Simulation summary

SOGGA gives a neutral Ga interstitial in In3GaP3Sb (Amm2) (32-atom cell, from the pure elements) (remark: doubtful: it includes the strain energy of another functional's geometry) a formation enthalpy of 1.8 eV.

r2SCAN gives Au substituting for Al in AgAlO2 (P63/mmc) (1 in 8) a length of lattice vector a of 2.931 Å, a unit-cell parameter c of 12.32 Å, an average distance from the impurity site to the 6 nearest atoms of 2.130 Å and a ΔV_atom/V_atom of 4.161 %.

HSEsol predicts that a hexagonal BaLiP(11-20) slab (P6_3/mmc) (9.0 Å thin film) has a computed lowest direct bandgap of 1.375 eV.

MS-PBEl gives a neutral Ni self-interstitial (Ni_{i}) in tetragonal La2Ni3Zn5 (P-4m2) (30-atom host supercell) a DOS within ~0.4 eV of E_F of 0.635 states/eV per atom.

LDA gives a cubic Al2MnV(110) slab (F-43m) (4.1 Å thin film) (remark: doubtful) a magnetic moment per atom of 0.5 Bohr magnetons per atom.

HISS predicts that the neutral Se vacancy (V_{Se}) (next to 3 Ga) in a sheet of Ga3InSSe3 (48-atom host supercell) (remark: doubtful) has a CBM depth below vacuum of 4.3 eV.

HSE06 predicts that monoclinic CdCu2GeSSe3 (Cm) has a length of lattice vector a of 8.075 Å, a length of lattice vector b of 8.110 Å, a unit-cell parameter c of 6.792 Å, a crystal density of 5.359 g/cc, an average nearest-neighbor distance of 2.355 Å and a mean Cd–neighbor distance (4 nearest neighbors) of 2.641 Å.

r2SCAN+SOC gives Si replacing As (Si_{As}) (next to 1 Al and 3 Ga) in trigonal Al4As3Ga2N3 (P3m1) (sublattice concentration 1/9) (remark: doubtful: it includes the strain energy of another functional's geometry) an energy of substitution of 1.0 eV.

HSE06 gives ZnO (P3m1) a computed maximum bandgap in the neighbourhood of the Fermi energy of 2.501 eV and a computed E_LUMO − E_HOMO of 2.501 eV. Experiment gives ZnO (phase not stated) a band gap of 3.2 eV (probably optical gap).

HSE06 predicts that rhombohedral MoTa3W3 (R3m) has a DOS within ~0.4 eV of E_F of 0.535 states/eV per atom.

GAM predicts that cubic gallium selenide (Fm-3m) has a bulk modulus B_0 of 40 GPa. Experiment gives GaSe (P-6m2) a bulk modulus of 34 GPa (give or take 2, by compression).

r2SCAN predicts that the (110) surface of CaYPt2 (P4/mmm) (12.2 Å film) has a γ_surf of 1.0 J/m2.

LDA predicts that a neutral Ru vacancy (site 1 of 4) in Nb2Ru7Al5 (P2/m) (28-atom cell, from the pure elements) (remark: doubtful: it includes the strain energy of another functional's geometry) has a formation enthalpy of 1.8 eV.

r2SCAN gives neutral antisite Sr on the La sublattice (Sr_{La}) in trigonal Ca4LaSr2 (P3m1) (28-atom host supercell) a DOS within ~0.4 eV of E_F of 1.325 states/eV per atom.

SevenNet-l3i5 (machine-learned potential) predicts that zincblende manganese selenide has a shear modulus (VRH average) of 5.41 GPa, a Young's modulus E in the Hill approximation of 15.72 GPa, an elastic tensor component C11 of 60.76 GPa, an elastic tensor component C12 of 53.89 GPa, an elastic tensor component C44 of 7.33 GPa and a ν (Hill average) of 0.453.

PBEsol predicts that MgPb4S4Se (C2/m) has a v_t (polycrystal) of 2.040 km s⁻¹ and a θ_D from elastic constants of 232.1 K.

HSE06 gives Bi replacing Mg (Bi_{Mg}) in tetragonal Cd3Mg2Se2Te3 (I-4m2) (sublattice concentration 1/6) a computed maximum bandgap in the neighbourhood of the Fermi energy of 0.886 eV, a computed E_LUMO − E_HOMO of 0.368 eV, a total magnetic moment per cell of 1 μ_B and a maximum atom-resolved spin moment of 0.358 μ_B.

PBEsol predicts that an orthorhombic BiBrMnSe2(010) slab (Pnma) (8.0 Å thin film) (remark: not the ground state) has an E_vac − E_VBM of 5.0 eV.

r2SCAN gives a hexagonal Ba2Li2PSb(11-20) slab (P-6m2) (9.4 Å thin film) an E_vac − E_VBM of 3.0 eV.

r2SCAN+SOC gives monoclinic O6SnTa2 (C2/c) a computed maximum bandgap in the neighbourhood of the Fermi energy of 2.404 eV and a computed E_LUMO − E_HOMO of 2.404 eV.

HSE06 gives an orthorhombic CrHf2N3(010) slab (Immm) (8.9 Å thin film) an electron work function of 2.1 eV.

HSE06 gives a hexagonal AlCa2Zn3(10-10) slab (P6_3/mmc) (9.6 Å thin film) a DOS within ~0.2 eV of E_F of 0.317 states/eV per atom.

HSE06 gives a tetragonal NbRh2Zn(100) slab (I4/mmm) (8.1 Å thin film) (remark: doubtful: it includes the strain energy of another functional's geometry) a γ_surf of 2.5 J/m2.

PBEsol+DMFT predicts that orthorhombic Al2B2CoMn2 (Cmmm) has a largest long-lived d-shell local moment in the paramagnetic state of 0.428 μ_B, a largest instantaneous d-shell moment m_inst of 1.872 μ_B and an effective mass enhancement of 1.620.

PET-OMat-S+D3(BJ) (machine-learned potential) predicts that triclinic Ag3AlGa2S5Se (P1) has a volume per atom of 22 Å^3/atom.

r2SCAN predicts that cubic Ga4Mn (Im-3m) has a length of lattice vector a of 5.569 Å. Experimentally, it has a = 5.596 Å (cubic PtHg4 type, 300 K, powder X-ray diffraction).

r2SCAN predicts that the neutral Ge vacancy (V_{Ge}) (next to 5 Ge, 4 Hf and 1 Ta) in orthorhombic Ge6Hf2Ta (C222) (36-atom supercell, elemental reference states) has a formation enthalpy of 2.0 eV.

rVV10 gives monoclinic Nb2S5Se3W2 (Pm) a DOS within ~0.4 eV of E_F of 0.549 states/eV per atom.

AM05 gives the (110) surface of MnCu2In (Fm-3m) (4.3 Å film) a γ_surf of 1.5 J/m2.

r2SCAN gives a monoclinic CoFe3Ni6(010) slab (P2_1/m) (6.0 Å thin film) an electron work function of 4.9 eV.

r2SCAN predicts that Na substituting for In in TlSe-type InGaTe2 (I4/mcm) (1 in 8) (remark: doubtful: the cell's symmetry or starting geometry may have kept it from a lower structure) has an average distance from the impurity site to the 10 nearest atoms of 3.533 Å and a ΔV_atom/V_atom of -0.896 %.

r2SCAN gives Se replacing S (Se_{S}) (site 1 of 3) in orthorhombic CZTS (Pmn2_1) (sublattice concentration 1/16) a length of lattice vector a of 7.626 Å, a length of lattice vector b of 6.640 Å, a unit-cell parameter c of 6.326 Å, an average distance from the impurity site to the 4 nearest atoms of 2.463 Å and a ΔV_atom/V_atom of 0.987 %.